Ti4Co2AgIn4 (P2/m), -2.4% biaxial strain in the (001) plane by SevenNet-l3i5 (machine-learned potential) => total energy per atom referenced to zero strain 8.865 meV per atom, direction-averaged in-plane stress σ_ip (positive for tension) -3.376 GPa
ThSnTe3 (#11) by DFT-PBEsol => volume per atom 33 Å3/atom
Ta6WMo (#139), +1% biaxial strain in the (110) plane by EAM (force field) => volume per atom 17 Å3/atom
MnFe3PdCo5 (#25) by DFT-PBEsol (remark: doubtful) => heat of formation 0.1 eV per atom
WRu4NiAl2 (R-3m), -2.4% biaxial strain in the (10-10) plane by DFT-HSE06 => volume per atom 13 Å3/atom
Sc2Ir4SnGe (#129) by DFT-PBEsol => volume per atom 16 Å3/atom
Cu2CdSiS4 (Pmn21) by DFT-HSE06 => volume per atom 19 Å3/atom [experimental value: volume = 19.24 Å³/atom (diffraction)]
Ba3Ta2CrO9 (#164), +2% uniaxial strain along [0001], other dimensions held by DFT-r2SCAN (remark: doubtful) => electron spin polarization in an energy window around E_F -48.05 %
VP2O6F2 (P-3) by r²SCAN+D3(BJ) => heat of formation -2.6 eV per atom
IrAlO4 (#109) by optB88-vdW => calculated band-gap energy 0.0 eV
Ba2SbAsO6 (Cm) by BLYP => m_e* 0.38 m0
K2TaBr6 (#225) by DFT-PBEsol => DOS within ~0.2 eV of E_F 0.872 states/eV per atom
LiC2O2 (#12) by BLYP+D3 => heat of formation -1.2 eV per atom
C7H4NiO2S7 (#15), at 2 GPa by DSH => calculated band-gap energy 1.0 eV
CrPt2Cd (#123), -1.2% uniaxial strain along [110] by DFT-r2SCAN => volume per atom 16 Å3/atom
Ru2Co5Ni (I4/mmm) by DFT-r2SCAN (remark: doubtful: it includes the strain energy of another functional's geometry) => heat of formation 0.1 eV per atom
CoPS (Pmn21) by WC => heat of formation -0.7 eV per atom
CaCoAuSi2 (#119) by DFT-PBEsol => lowest optical phonon frequency at Γ (imaginary shown as negative) 126.6 cm^-1
In3BAs2Sb2 (#25) by DFT-PBEsol => volume per atom 27 Å3/atom
C8H7BrO2 (P-1), -1% biaxial strain in the (001) plane by HSE06+D3(BJ) (remark: doubtful) => hole effective mass (harmonic mean over directions) 2.857 m0
Sr2Pt4Ga3Al (#115), +2% uniaxial strain along [001] by PET-MAD-S 1.6 (machine-learned potential) => total energy per atom referenced to zero strain 0.702 meV per atom, uniaxial stress (tension positive) 0.559 GPa
BeCd4Te5 (#82) by DD-PBE0 => calculated lowest direct band-gap energy E_dir 1.818 eV
MnFe (#65) by HSE12s (remark: doubtful: the run may have ended in a false, metastable or unconverged electronic or spin state) => net magnetic moment μ 2.7 μB per atom
FeCo2Sn (#123), +1.6% biaxial strain in the (001) plane by DFT-r2SCAN => DOS within ~0.2 eV of E_F 0.218 states/eV per atom, average Fermi velocity 6.990 10⁵ m/s, electron spin polarization in an energy window around E_F 34.23 %, maximum spin magnetic moment on a single atom 3.180 μB, total energy per atom referenced to zero strain 5.017 meV per atom, direction-averaged in-plane stress σ_ip (positive for tension) 3.886 GPa